Computed values

Q: What does r2SCAN+D3 give for CaS2 (I4/mcm)?
A: The volume is 21 Å³ per atom.

Q: What does r2SCAN+rVV10 give for Rb2(N3)Cl (C2/m)?
A: The energy of formation is -0.9 eV per atom.

Q: What does r2SCAN+D3 give for SbAsBr6 (R3)?
A: The hole mass in the heaviest direction is 0.857 mₑ, the holes' distance to the next band at their edge is 0.62 eV, the ratio of the heavier carrier's mean mass to the lighter one's is 1.32 and the mean mass of the heavier carrier is 1.06 mₑ.

Task: estimate the r2SCAN meta-GGA result for CaTeCl6 (R-3).
Answer: electronic permittivity by r2SCAN 3.87

Task: estimate the DD-RSH-CAM with spin-orbit coupling result for Hg3SbS4Cl (P63mc).
Answer: calculated excess of the least direct gap over the band gap by DD-RSH-CAM 0.33 eV

Task: estimate the HISS result for MgCdGeSe4 (Pnma).
Answer: calculated band gap by HISS 2.41 eV and calculated excess of the least direct gap over the band gap by HISS 0.06 eV

Q: What does r2SCAN meta-GGA give for Zn2Ga2Te5 (Imm2)?
A: The density is 5.46 g/cm³, the energy above competing phases is 33 meV/atom and the cohesive energy is 2.68 eV/atom.

Q: What does r2SCAN meta-GGA give for ZrGa3 (I4/mmm)?
A: The energy of formation is -0.5 eV per atom.

Q: What does r2SCAN meta-GGA give for CaGeTe2 (R-3m) (no spin)?
A: The density is 5.10 g/cm³ and the cohesive energy is 3.51 eV/atom.

Task: estimate the r2SCAN meta-GGA result for K2Mg2(SO4)3 (P213).
Answer: calculated band gap 6.5 eV

Q: What does r2SCAN meta-GGA give for Be2TiN2 (P-3m1)?
A: The energy of formation is -1.2 eV per atom.

Task: estimate the RPBE result for Mg6Ni16P7 (Fm-3m) (compare: mixture).
Answer: volume in RPBE 12.41 Å³ per atom and formation energy in RPBE -0.483 eV per atom

Q: What does Boltzmann equation in PET-MAD, on a structure that the potential relaxed and DFT didn't give for CaI2 (Pbcn) (temperature: 300)?
A: The share of the lattice thermal conductivity that is tunnelling between modes at 300 K by the Boltzmann equation in a learned potential is 13 %, the share of the heat-carrying phonons' scattering that is by four-phonon collisions at 300 K by the Boltzmann equation in a learned potential is 19 % and the free path beyond which half of the heat is carried at 300 K by the Boltzmann equation in a learned potential is 7.7 nm.

Q: What does HSE06 hybrid DFT give for CaMg2N2 (P-3m1)?
A: The calculated band gap is 3.3 eV.
Experimentally, it has a band gap of 3.2 eV (trigonal P-3m1, powder, 300 K, diffuse reflectance).

Task: estimate the an optimally tuned hybrid with spin-orbit coupling result for SrH2 (Fm-3m).
Answer: calculated band gap 3.1 eV

Task: estimate the r2SCAN meta-GGA result for YCuSeS (P3m1).
Answer: mean electron mass 0.93 electron masses

Q: What does PBE, from the optical spectrum give for Na3Li2Bi4 (I4/mmm) (wavelength: 633, thickness: 10)?
A: The plasma energy of the free electrons is 6.39 eV.

Task: estimate the r2SCAN meta-GGA result for ScRh6SiP3 (P-6).
Answer: energy of formation -1.0 eV per atom

Q: What does r2SCAN+D4 give for BiCl3 (R-3c)?
A: The density-of-states mass of the electrons is 1.35 mₑ, the electrons' least distance to the next band, among the states near their edge is 0.00 eV, the electron mass in the lightest direction is 0.54 mₑ, the electron mass in the heaviest direction is 0.58 mₑ, the electrons' distance to the next band at their edge is 0.76 eV and the density-of-states mass of the holes is 0.43 mₑ.

Q: What does r2SCAN, for the best-conducting or the mean polarisation give for Y2SbS (R-3m) (remark: above a zero of ε1 at 1.42 eV that is too damped to count)?
A: The energy of the lowest plasmon for the best-conducting or the mean polarisation is 15.67 eV.

Task: estimate the r2SCAN+rVV10 result for cubic CsSrCl3 (remark: without LO-TO splitting).
Answer: top optical phonon 258 cm⁻¹

Q: What does DFT (PBEsol) give for SrAu2Ge2 (I4/mmm)?
A: The logarithmic mean energy of the phonons that couple is 5.2 meV, the London penetration depth without defects is 46 nm, the coherence length without defects is 486 nm, the spread of the superconducting gap over the Fermi surface is 49 % and the product of λ and the phonons' mean square energy is 75 meV².

Task: estimate the optB86b-vdW result for SiI2 (Pnma).
Answer: net moment 0.0 μB per atom

Task: estimate the r2SCAN meta-GGA result for Be2PI (Pna21).
Answer: net moment 0.0 μB per atom

Q: What does r2SCAN+rVV10 give for antiperovskite Mg3BiN?
A: The static permittivity is 26.

Q: What does r2SCAN meta-GGA give for Na3As-type Li3P?
A: The density is 1.47 g/cm³, the energy above competing phases is -114 meV/atom and the cohesive energy is 2.83 eV/atom.
When Li3P (P63/mmc) is measured, the density is 1.43 g/cm³ (Na3As type, 298 K).

Q: What does HSE06 hybrid DFT give for Ba3W2O9 (R-3c)?
A: The calculated band gap is 5.0 eV.

Task: estimate the r2SCAN meta-GGA result for LiN (Immm).
Answer: density 1.94 g/cm³, cohesive energy 3.57 eV/atom and states at Fermi level 0.172 per eV per atom

Task: estimate the r2SCAN meta-GGA result for Ca6BiAsN2 (Fm-3m) (remark: without LO-TO splitting).
Answer: top optical phonon 443 cm⁻¹

Q: What does rev-vdW-DF2 give for NbMoS4 (Pm)?
A: The volume is 18 Å³ per atom.

Q: What does r2SCAN meta-GGA give for KGaAs (P4/nmm)?
A: The net moment is 0.0 μB per atom.

Q: What does r2SCAN+rVV10 give for Y4Ru3Cl2 (I4/mmm)?
A: The largest atomic moment is 0.34 μB, the magnetisation is 0.00 T, the size of the spin polarisation at Fermi level is 0.0 % and the lead of parallel spins over the best other order is -5 meV per magnetic atom.